Computed values

1. K3Zn2F7 (I4/mmm): PET-MAD-S 1.6 (machine-learned potential) atomic volume 14.4 Å3/atom [experiment: volume 14.60 Å³/atom (diffraction)]
2. rhombohedral Sn2ZnNiO6 (R3): PBEsol atomic volume 11.2 Å3/atom
3. orthorhombic PbSnCs4Sb4 (I222): r²SCAN atomic volume 48.9 Å3/atom
4. Ru2CuAl (P4mm): LDA atomic volume 12.6 Å3/atom
5. LaYBi2 (R-3m), +0.5% biaxial strain in the (10-10) plane: r²SCAN atomic volume 34.4 Å3/atom
6. hexagonal GaInBP3 (P63mc): GAM atomic volume 19.3 Å3/atom
7. InAl3P3As (Pm): LDA atomic volume 21.7 Å3/atom
8. trigonal PtTiNbSe6 (P3m1): BEEF-vdW atomic volume 24.3 Å3/atom
9. orthorhombic Ru3CuNi2Pt2 (Fmmm), -2% biaxial strain in the (001) plane: PET-MAD-S 1.6 (machine-learned potential) atomic volume 12.7 Å3/atom
10. tetragonal scheelite bismuth vanadate, +3% biaxial strain in the (110) plane: PBEsol atomic volume 13.0 Å3/atom [experiment: unstrained BiVO4 (Pbcn): volume 13.51 Å³/atom (diffraction)]
11. trigonal PtHfSe3Te (P3m1), +1.5% biaxial strain in the (0001) plane: HSE06+D3(BJ) atomic volume 23.3 Å3/atom
12. triclinic Bi3In4SbS4 (P1): r²SCAN+D3(BJ) atomic volume 30.0 Å3/atom